DFT results

Crystal	Symmetry	Case	Functional	Remark	Result	measured
GaSe	-	2D form, under an in-plane biaxial strain of -0.8%	DFT (PBEsol)	-	theoretical minimum direct energy gap 2.404 eV	-
monoclinic Mg$_{2}$ScGa$_{3}$O$_{8}$	Cm	under biaxial strain of +1.5% in the (001) plane	DFT (PBE)	-	distance from gallium to the furthest atom in its first coordination sphere 2.149 Å; perpendicular strain ε$_{⊥}$ along the (001) normal -1.591 %	-
cubic Ta	Im-3m	pressure: 8 GPa	DFT (PBEsol)	-	lattice parameter a 3.242 Å; ρ 17.63 g/cm^3; mean nearest-neighbor separation 2.808 Å; minimum first-shell distance around Ta 2.808 Å; distance from tantalum to the furthest atom in its first coordination sphere 2.808 Å; relative volume change -3.497 %	Ta (Im-3m) at ambient pressure: density 16600 kg/m³, or 16.6 g/cm³ (at STP); Ta (bcc, Im-3m) at ambient pressure: a = 3.3 Å (bulk)
rhombohedral Au$_{5}$Ag$_{2}$	R-3m	under biaxial strain of +1.5% in the (0001) plane	PET-OMAD-S (machine-learned potential)	-	cell volume per atom 17.0 A^3/atom	-
NaLiTaNbO6	R3	+1.5% biaxial strain in the (0001) plane, other dimensions held	r2SCAN meta-GGA	-	theoretical bandgap 3.43 eV	-
monoclinic Mg$_{2}$CdO$_{3}$	C2/m	under biaxial strain of +1.5% in the (100) plane	DFT (PBEsol)	-	electron effective mass 0.25 mₑ	-
trigonal GeSi$_{2}$	P3m1	-	mBJ	-	theoretical bandgap 1.18 eV	-
tetragonal WO$_{3}$	P4/nmm	-	DFT (PBEsol)	-	isotropic shear modulus μ (Hill approximation) 100.1 GPa; Hill Young's modulus E$_{H}$ 255.0 GPa; total energy with respect to the P4/ncc structure 1.35 meV/atom; Poisson's ratio (Hill) 0.273; longitudinal wave velocity of the polycrystalline aggregate 6.818 km/s	-
ZnCdTa₂O₇	Imma	-	HSE06@PBE	-	theoretical bandgap 3.43 eV	-
tetragonal Na$_{2}$SrV$_{4}$O$_{12}$	P4/nbm	-	MACE-MPA-0 (machine-learned potential)	-	cell volume per atom 15.7 A^3/atom	volume 14.77 Å³/atom (diffraction)
orthorhombic Ti$_{3}$Mn$_{3}$InSb	Amm2	-	optB88-vdW	doubtful	total magnetic moment per atom 0.52 μ_B/atom	-
hexagonal Mn$_{5}$Si$_{3}$	P6$_{3}$/mcm	under biaxial strain of -3% in the (0001) plane	DFT (PBEsol)	-	near-Fermi-level density of states (DOS, window half-width ≈ 0.4 eV) 1.168 states/eV per atom; strain energy E$_{s}$ 34.56 meV/atom; direction-averaged in-plane stress σ$_{ip}$ (positive for tension) -16.87 GPa	-
TiAl3-type VPt$_{3}$	-	uniaxial strain ∥ [110]: -3%, transverse dimensions constant	MEAM (force field)	-	strain energy E$_{s}$ 18.22 meV/atom; σ$_{uniaxial}$ (tensile > 0) -14.10 GPa	-
HfTiSi2	P21/m	-	optB88-vdW	-	theoretical bandgap 0.00 eV	-
Be2Ge	Fm-3m	-	DFT (PBE)	-	near-Fermi-level density of states (DOS, window half-width ≈ 0.2 eV) 0.097 states/eV per atom	-
Ge9Si	R3m	-	DFT (PBE)	without LO-TO splitting	ω$_{max}$(Γ) 375 cm^-1	-
monoclinic AgAlTe$_{2}$	Pm	uniaxial strain ∥ [100]: +3%, transverse dimensions constant	DFT (PBEsol)	doubtful: the average over energy may be far from the value at the Fermi level itself, and can even change the other way	near-Fermi-level density of states (DOS, window half-width ≈ 0.4 eV) 0.479 states/eV per atom	-
monoclinic ZrNbRu$_{2}$Si$_{2}$	Pm	under uniaxial strain of -2% in the [100] direction	PET-MAD-S 1.6 (machine-learned potential)	-	strain energy E$_{s}$ 4.711 meV/atom; σ$_{uniaxial}$ (tensile > 0) -4.904 GPa	-
β-PdCu	-	pressure: 12 GPa	DFT (PBE)	-	cell volume per atom 12.9 A^3/atom	PdCu (Pm-3m) at ambient pressure: volume 13.34 Å³/atom (diffraction)
fluorite-type CoSi$_{2}$	-	under biaxial strain of +2% in the (001) plane, other dimensions fixed	DFT (PBEsol)	-	mean nearest-neighbor separation 2.331 Å; minimum first-shell distance around Si 2.331 Å; distance from silicon to the furthest atom in its first coordination sphere 2.331 Å	-
tetragonal SnSi$_{2}$CGe$_{2}$	I-4m2	-	r2SCAN+rVV10	-	near-Fermi-level density of states (DOS, window half-width ≈ 0.2 eV) 0.209 states/eV per atom	-
orthorhombic TiTaAl$_{6}$	Cmmm	under biaxial strain of +1.5% in the (010) plane	DFT (PBE)	-	near-Fermi-level density of states (DOS, window half-width ≈ 0.2 eV) 0.325 states/eV per atom; strain energy E$_{s}$ 6.124 meV/atom; direction-averaged in-plane stress σ$_{ip}$ (positive for tension) 4.059 GPa	-
Hf2TiMoN4	R3m	+1.5% biaxial strain in the (11-20) plane	DFT (PBE)	-	cell volume per atom 11.0 A^3/atom	-
tetragonal HfZr$_{2}$SiS$_{8}$	P-4m2	-	MACE-MPA-0 (machine-learned potential)	without LO-TO splitting	ω$_{max}$(Γ) 345 cm^-1	-